{"compound": "GeBi2Te4", "space_group": "R-3m", "system": "at 1.5 GPa", "method": "DFT-LDA", "volume [Å³ per atom]": 30.0, "experiment": "GeBi2Te4 (R-3m) at ambient pressure: volume = 29.61 Å³/atom (diffraction)"}
{"compound": "Cu2ZnIn2Se4S", "space_group": "Cm", "method": "r2SCAN meta-GGA", "density [g/cm³]": 5.443, "mean distance to the nearest neighbour [Å]": 2.410, "lattice constant a [Å]": 21.07, "lattice constant b [Å]": 4.061, "lattice constant c [Å]": 5.701, "β of the conventional cell [°]": 105.7}
{"compound": "hexagonal lanthanum oxide", "space_group": "P-3m1", "system": "-1% strain applied along the [1-100] axis", "method": "r2SCAN meta-GGA", "mean transverse strain [%]": 0.447}
{"compound": "CsAgBr2", "space_group": "R-3m", "method": "DFT-LDA", "bulk modulus [GPa]": 39}